First-principles data

formula; symmetry; case; theory; volume [Å³ per atom]; measured
Sr5W3O14; P21/c; -; r2SCAN+U; 14.0; -
SnW2O8; P2/c; -; r2SCAN; 12.3; -
Al2Mo3O8; P63mc; no spin; r2SCAN; 10.3; -
LiCd2InSb4; Pc; -; r2SCAN; 29.1; -
CaMg3(CO3)4; R32; -; r2SCAN; 10.1; volume = 10.19 Å³/atom (diffraction)
MgV2N3; P63/mmc; -; r2SCAN; 8.8; -
LiMg2Be8AlN8; C2/m; -; HSE06; 7.2; -
WSi2 (tungsten disilicide); C222; -; r2SCAN; 13.4; WSi2 (I4/mmm): volume = 13.48 Å³/atom (diffraction)
GaAl3O6; R-3; -; r2SCANh; 8.7; -
InGa2N3; Imm2; -; r2SCANh; 12.5; -
NF3 (nitrogen(III) fluoride); P213; -; HSE06+D3; 16.9; -
CuCl2; Pbam; -; r2SCAN+rVV10; 21.6; CuCl2 (C2/m): volume = 21.92 Å³/atom (diffraction)
PdS2; Pnnm; -; r2SCAN; 17.8; PdS2 (Pbca): volume = 18.99 Å³/atom (diffraction)
Bi4Ni4O11; Pnma; -; r2SCAN+U; 13.1; -
CaAg7Al5; Imm2; -; r2SCAN+rVV10; 17.4; -
Sr4Ta3O10; I4/mmm; -; r2SCAN; 13.7; -
K8LiTe; P4/nmm; -; r2SCAN; 62.4; -
In4SnTe4; I-4; -; r2SCAN+rVV10; 35.9; -
Ra3La(BO3)3; R-3; -; r2SCAN; 15.9; -
NaLaSn2(P2S6)2; P1; -; r2SCAN; 23.3; -
ScIn7N8; P3m1; -; r2SCAN+rVV10; 15.3; -
ScOF (scandium oxyfluoride); Pmn21; -; r2SCAN; 11.2; ScOF (P21/c): volume = 11.46 Å³/atom (diffraction)
Al6TeO12; C2/m; -; HSE06; 9.9; -
Li2CrO3; Fddd; -; r2SCAN+U; 8.1; -
Cu8GeTeS5; Pmn21; -; r2SCAN; 16.8; -
zinc-blende GaN; F-43m; -; r2SCAN; 11.4; GaN (P63mc): volume = 11.52 Å³/atom (diffraction)
Hf4CN3; P63mc; -; r2SCAN; 11.8; -
Mn4Co8ZnGaSn2; P4/mmm; -; r2SCAN; 12.4; -
Mg4CrS5; Cc; -; r2SCAN; 17.3; -
ZnBe2N2; Cmc21; -; r2SCAN; 11.9; -
TaW3; Fm-3m; -; r2SCAN; 16.3; -
NiPt3Si4; P21/m; -; r2SCAN; 14.3; -